PBEsol run on Lu3Se2S (Immm) finished: volume = 20.6 Å³/atom
RPA@r²SCAN run on Na2CsP (Fm-3m) (remark: doubtful: it includes the strain energy of another functional's geometry) finished: formation energy = -0.32 eV/atom
HSE06 run on TiSn2O4 (P42/mbc), ε_biax = +4.5% in the (001) plane, all other strains zero finished: calculated band gap = 2.24 eV [experiment: TiSn2O4 (P42/mbc): optical gap 1.5 eV (roughly, the onset of the photovoltage, at an unstated temperature, by surface photovoltage spectroscopy, on a powder)]
PBEsol run on Al6InP7 (R3m), uniaxial strain ε = -1% along [11-20] finished: calculated smallest direct gap = 1.929 eV
LDA run on PtLi2Sr (Cmcm) finished: formation energy = -0.47 eV/atom
r2SCAN run on GeSc2Te4 (I-4m2) finished: calculated smallest direct gap = 0.488 eV
PET-OMAD-S (machine-learned potential) run on Mg2HgTe3 (Imm2) finished: lowest optical phonon at the zone centre (negative if imaginary) = 19.74 cm⁻¹
HSE06 run on Ca2TiO4 (I4/mmm) finished: calculated smallest direct gap = 3.798 eV, hole mass (harmonic mean over directions) = 1.317 m_e